DFT results

monoclinic MoOsIr [No. 11] by r2SCAN meta-GGA → calculated band gap 0.00 eV
tetragonal Rb₂PtI₂Cl₄ [No. 139] by DD-r2SCANH with spin-orbit coupling → calculated band gap 1.91 eV
rhombohedral cesium oxide [No. 166] by vdW-DF3-opt2 → calculated band gap 1.02 eV [observed: Cs2O (phase not stated): band gap 2.0 eV (film, n-doped surface layer)]
orthorhombic magnesium metaborate [No. 60] by PBE0 → calculated band gap 7.74 eV
orthorhombic MnGa₂N₃ [No. 44] by r2SCAN meta-GGA → calculated band gap 0.00 eV
rhombohedral Bi₂B₂O₃Te₃ [No. 155] by HSE06 hybrid DFT → calculated band gap 1.41 eV
cubic RbBaLaWO₆ [No. 216] by HSE06 hybrid DFT → calculated band gap 3.94 eV
orthorhombic bismuth sulfide by G0W0 with spin-orbit coupling → calculated band gap 1.59 eV [observed: band gap 1.3 eV (direct)]
cubic barium platinate [No. 221] by HSE06 hybrid DFT → calculated band gap 0.00 eV
rhombohedral LaNi₃ [No. 166] by r2SCAN meta-GGA → calculated band gap 0.00 eV
cubic yttrium hydride oxide [No. 216] by HSE06 hybrid DFT → calculated band gap 4.97 eV [observed: YHO (fcc): optical gap 3.6 eV (film, direct allowed transitions, approximate value)]
HgIn2SiTe4 [I-42m] by HSE06 hybrid DFT → calculated band gap 0.39 eV
orthorhombic Sc₃Pt₄Si₄ [No. 71] by DFT (PBEsol) → calculated band gap 0.00 eV
orthorhombic B₃O₄F [No. 29] by DD-r2SCANH → calculated band gap 13.18 eV
hexagonal TaV₂B₆ [No. 191] by r2SCAN meta-GGA → calculated band gap 0.00 eV
trigonal Mg₂ZnP₂ [No. 164] by HSE06 hybrid DFT → calculated band gap 1.57 eV
orthorhombic La₂CuInS₅ [No. 36] by DFT (PBE) → calculated band gap 0.25 eV
orthorhombic Ni(CN)₂ [No. 42] by r2SCAN meta-GGA → calculated band gap 2.32 eV [observed: Ni(CN)2 (I41/amd): band gap 2.0 eV (powder, diffuse reflectance edge)]
rhombohedral Li₃YCl₆ [No. 146] by HSE06 hybrid DFT → calculated band gap 6.45 eV
triclinic Ge₂C₈F₇ [No. 1], NSP calculation by r2SCAN+rVV10 → calculated band gap 0.00 eV
tetragonal BaTh₂SeS₄ [No. 140] by r2SCAN meta-GGA → calculated band gap 1.30 eV
cubic ordered Zr₀.₅Ti₀.₅F₃ [No. 225] by r2SCAN+rVV10 → calculated band gap 0.34 eV
monoclinic bismuth oxide [No. 15] by HSE06 hybrid DFT → calculated band gap 2.89 eV [observed: Bi2O3 (α): band gap 2.85 eV (indirect)]
Sn2P2SeS5 [Pc] by HSE06 hybrid DFT → calculated band gap 2.67 eV
spinel ZnGa2O4 [Fd-3m] by an optimally tuned hybrid with spin-orbit coupling → calculated band gap 5.30 eV
cubic NaLi₂Sb [No. 225] by HSE06 hybrid DFT → calculated band gap 1.23 eV
tetragonal Ti₂ZnGa [No. 123] by r2SCAN meta-GGA → calculated band gap 0.00 eV
orthorhombic CsKNiAs₂ [No. 63] by HSE06 hybrid DFT → calculated band gap 1.73 eV
orthorhombic Y₃Ir₄Ga₄ [No. 71] by DFT (PBE) → calculated band gap 0.00 eV
GaAsO3 [R-3] by DD-r2SCANH with spin-orbit coupling → calculated band gap 6.11 eV
tetragonal lead selenide [No. 141] by HSE06 hybrid DFT → calculated band gap 1.34 eV [observed: PbSe (cubic, Fm-3m): band gap 0.27 eV (300 K)]
rhombohedral ScSiTe₃ [No. 148] by HSE06+D3 → calculated band gap 1.11 eV